DFT results

NaHoO2 [R-3m, No. 166] by DFT (PBEsol) -> lattice constant a 3.374 Å, c-axis length 16.48 Å, crystallographic density D_x 6.745 g/cc, mean nearest-neighbour distance 2.329 Å
BaNiO3 [Pm-3m, No. 221] by r²SCAN+rVV10 -> calculated energy band gap 0.0 eV
bcc Y [Im-3m], at 2 GPa by r2SCAN meta-GGA -> volume per atom 32 A^3/atom [expt.: Y (P63/mmc) at ambient pressure: volume 33.01 Å³/atom (diffraction)]
Pb4CdTe5 [Immm, No. 71] by PET-OMat-S (machine-learned potential) (remark: without LO-TO splitting) -> maximum zone-center phonon frequency (no LO-TO splitting) 111 1/cm